{"formula": "tetragonal Mn3Fe3PtCo", "sg": "P4mm", "case": "under biaxial strain of +0.75% in the (001) plane", "xc": "DFT (PBEsol)", "remark": "doubtful", "ε_zz (z normal to the (001) plane) [%]": -0.627}
{"formula": "monoclinic Rb2SnSeTe", "sg": "P2_1/m", "xc": "DFT (r2SCAN)", "refractive index at 589 nm": 2.303, "k (589 nm)": 1.261, "refractive index at 193 nm": 1.284, "k (193 nm)": 1.223}
{"formula": "Fr2NiF6", "sg": "Fm-3m", "case": "+0.75% biaxial strain in the (001) plane", "xc": "DFT (r2SCAN)", "mean atomic volume [A^3/atom]": 21}
{"formula": "trigonal CsLaZnF6", "sg": "P312", "xc": "PET-MAD-S 1.6+D3(BJ) (machine-learned potential)", "remark": "without LO-TO splitting", "ω_max(Γ) [cm^-1]": 422}
{"formula": "monoclinic Mn4CoIr7", "sg": "C2", "xc": "MACE-MPA-0 (machine-learned potential)", "remark": "not the ground state", "bulk modulus B_0 [GPa]": 234}
{"formula": "orthorhombic BaCu2GeS4", "sg": "I222", "xc": "DFT (LDA)", "mean atomic volume [A^3/atom]": 21, "measured": "BaCu2GeS4 (P31): volume = 21.65 Å³/atom (diffraction)"}
{"formula": "rhombohedral Al4N3P", "sg": "R3m", "case": "with the lattice vectors of Ga4N3P", "xc": "DFT (r2SCAN)", "mean NN distance [angstrom]": 1.975, "Al-site bond distance averaged over the first neighbor shell [angstrom]": 1.994}
{"formula": "tetragonal InPd6Te", "sg": "P4/mmm", "xc": "hybrid DFT (HSE06)", "formation energy from the elements [eV per atom]": -0.5}
{"formula": "tetragonal Sc4CoCu3", "sg": "P4/mmm", "xc": "MACE-MPA-0 (machine-learned potential)", "mean atomic volume [A^3/atom]": 17}
{"formula": "Ga2TeS", "sg": "P-3m1", "case": "P-3m1 order with 0% unlike pairs", "xc": "GW (G0W0@r²SCAN)", "theoretical band gap [eV]": 1.8}
{"formula": "Co2WAl3", "sg": "P-4m2", "xc": "hybrid DFT (HSE06)", "theoretical band gap [eV]": 0.0}
{"formula": "RbVN2", "sg": "Fd-3m", "xc": "PET-MAD-S 1.6 (machine-learned potential)", "aggregate compressional wave velocity V_P [km s⁻¹]": 6.583, "speed of sound (shear waves, polycrystal) [km s⁻¹]": 3.244, "Debye temperature from elastic constants [K]": 418.0}
{"formula": "Cd3Be5Se4Te4", "sg": "R3m", "xc": "PET-OMat-S (machine-learned potential)", "remark": "without LO-TO splitting", "ω_max(Γ) [cm^-1]": 534}
{"formula": "Pt7Co", "sg": "Fm-3m", "xc": "DFT (LDA)", "average DOS within approximately ±0.2 eV of the Fermi level [states/eV per atom]": 1.552, "electron spin polarization in an energy window around E_F [%]": -26.96, "largest atomic spin magnetic moment [Bohr magnetons]": 2.026}
{"formula": "orthorhombic KLiSeO4", "sg": "Imm2", "case": "Imm2-ordered", "xc": "hybrid DFT (HSE06)", "remark": "doubtful: it includes the strain energy of another functional's geometry", "energy per atom referenced to the F-43m atomic arrangement [meV per atom]": 278.9}
{"formula": "MgZn2", "sg": "C2/c", "case": "+0.5% biaxial strain in the (001) plane", "xc": "DFT (LDA)", "theoretical band gap [eV]": 0.0, "measured": "unstrained MgZn2 (P63/mmc): band gap = 0 eV (metallic, no gap)"}